Simulation summary

## Al$_{8}$WTi$_{3}$ (space group Amm2)
SevenNet-0 (machine-learned potential) results
softest optical mode frequency at q = 0 (negative if unstable): 60.29 cm-1

## high quartz (silica)
r2SCAN results
atomic volume: 13.7 Å^3/atom
observed: volume 13.23 Å³/atom (diffraction)

## SnCuNi$_{2}$ (space group Pmm2)
vdW-DF-cx results
density of states N(E) averaged over approximately E$_{F}$ ± 0.2 eV: 0.598 states/eV per atom

## ordered CuIn$_{0.5}$Ga$_{0.5}$O$_{2}$ (space group P-3m1)
PBEsol results
remark: without LO-TO splitting
highest Γ-point phonon frequency: 724 cm-1

## Ga2B3P5 (space group Imm2), +1.2% uniaxial strain along [001]
PBEsol results
remark: doubtful: the gap is so narrow that the bands may be inverted
CBM effective mass: 0.33 m_0

## rutile titanium dioxide, shear strain of +1.5% between the [001] and [100] directions
PBEsol results
remark: doubtful
softest optical mode frequency at q = 0 (negative if unstable): 68.76 cm-1

## Al$_{3}$MoTi$_{4}$ (space group Cm)
PBEsol results
remark: doubtful: the average over energy may be far from the value at the Fermi level itself, and can even change the other way
density of states N(E) averaged over approximately E$_{F}$ ± 0.2 eV: 0.783 states/eV per atom

## vacancy-ordered double perovskite cesium tellurium chloride, under biaxial strain of +2% in the (001) plane
r2SCAN results
CBM effective mass: 0.70 m_0

## VS2 (space group Pa-3)
revPBE results
max. atomic spin moment m$_{s}$: 1.595 μ_B

## bismuth telluride (space group R-3m), pressurized to 4.5 GPa
PBE+D3(BJ) results
atomic volume: 30.8 Å^3/atom
observed: Bi2Te3 (R-3m) at ambient pressure: volume 33.95 Å³/atom (diffraction)

## lanthanum scandate (space group P3m1), pressurized to 4.5 GPa
r2SCAN results
remark: doubtful
harmonic average of the effective mass of holes over crystal directions: 2.094 m_0

## SnHfO$_{4}$ (space group Cmmm), +0.5% uniaxial deformation along [001]
PBE results
remark: without LO-TO splitting
highest Γ-point phonon frequency: 737 cm-1

## Co (space group Im-3m)
LDA results
net magnetic moment μ: 1.71 μ_B/atom
observed: saturation moment per atom 1.41 μB (bcc)

## BiLiPd$_{2}$ (space group P4/mmm), P4/mmm-ordered, unlike-pair fraction 67%
PBE results
density of states N(E) averaged over approximately E$_{F}$ ± 0.4 eV: 0.513 states/eV per atom

## HgSrCl$_{3}$ (space group R3c)
vdW-DF-C09 results
softest optical mode frequency at q = 0 (negative if unstable): -183.1 cm-1

## Zr$_{4}$O$_{7}$Te (space group Pmm2)
PBE results
remark: doubtful: the gap is so narrow that the bands may be crossed or inverted
calculated E$_{g}$: 0.09 eV

## Fe$_{5}$B$_{2}$Si (space group I4/mcm), -0.75% uniaxial deformation along [001]
RPBE results
density of states N(E) averaged over approximately E$_{F}$ ± 0.4 eV: 0.836 states/eV per atom
spin polarization ratio near the Fermi energy: -41.04 %
max. atomic spin moment m$_{s}$: 2.109 μ_B

## SnHfS$_{4}$ (space group C2/m)
vdW-DF-cx results
calculated E$_{g}$: 0.00 eV

## NiSi3P4 (space group I-42m), +0.75% biaxial strain in the (110) plane
PBEsol results
out-of-plane strain normal to (110): -0.476 %

## ordered HgSe$_{0.25}$S$_{0.25}$Te$_{0.5}$ (space group P4/mmm)
r2SCAN results
atomic volume: 25.5 Å^3/atom

## ordered HfTe$_{0.5}$Se$_{0.5}$S, free-standing 2D crystal, isotropic in-plane strain of +0.5%
r2SCAN results
CBM effective mass: 0.43 m_0

## ErDy4Mn6In18 (space group I-4)
PBE results
formation energy: -0.04 eV atom⁻¹

## Sn$_{2}$ZrMg$_{3}$O$_{9}$ (space group P-3m1)
PBE results
atomic volume: 13.8 Å^3/atom

## orthorhombic chromium vanadate (space group Cmcm), -1.5% uniaxial deformation along [001]
PBE+U results
net magnetic moment μ: 0.50 μ_B/atom